First-principles data

Calculations on CoIr₂Zr₄ (No. 166) (+2% biaxial strain in the (0001) plane) with PBEsol yield an out-of-plane strain normal to (0001) of -2.475 %.
With r2SCAN, we obtain for ordered AgAl₀.₂₅Ga₀.₇₅Se₂ (No. 5) a CBM effective mass of 0.11 m_e.
With PBEsol, we obtain for Ni3Sn-type InNi₃ (at 4 GPa) a net magnetic moment μ of 0.11 μB/atom.
Calculations on chalcopyrite CuBSe₂ (at 12 GPa) with SCAN yield a direction-averaged hole mass mh (harmonic mean) of 0.377 m_e.
With mBEEF, we obtain for In4Ga2Te3Se3 (P3m1) (remark: doubtful: it includes the strain energy of another functional's geometry) a ΔHf of -0.48 eV/atom.
With HSE06, we obtain for Hf₂Sr₃S₇ (No. 139) a calculated energy gap of 1.27 eV.
Calculations on BiSb3S3Te3 (Imm2) (at 6 GPa) with r2SCAN yield a largest Te–ligand distance in the first coordination shell of 3.277 Å and a volumetric strain of -9.912 %.
Calculations on iron disilicide (FeSi₂) (No. 64) (at 2 GPa) with HSE06 yield a unit-cell edge length a of 9.742 Å, a unit-cell parameter b of 7.631 Å, a cell length c of 7.703 Å, a crystallographic density Dx of 5.197 g/cm^3, an average nearest-neighbor distance of 2.289 Å and a shortest center-to-vertex distance in the Fe coordination polyhedron of 2.286 Å. Measurements on FeSi2 (Cmce) find a = 9.863, b = 7.791, c = 7.833 Å (diffraction, on the paper's own axes). Measurements on FeSi2 (Cmce) at ambient pressure find a density of 4.93 g/cm³ (298 K, pycnometric).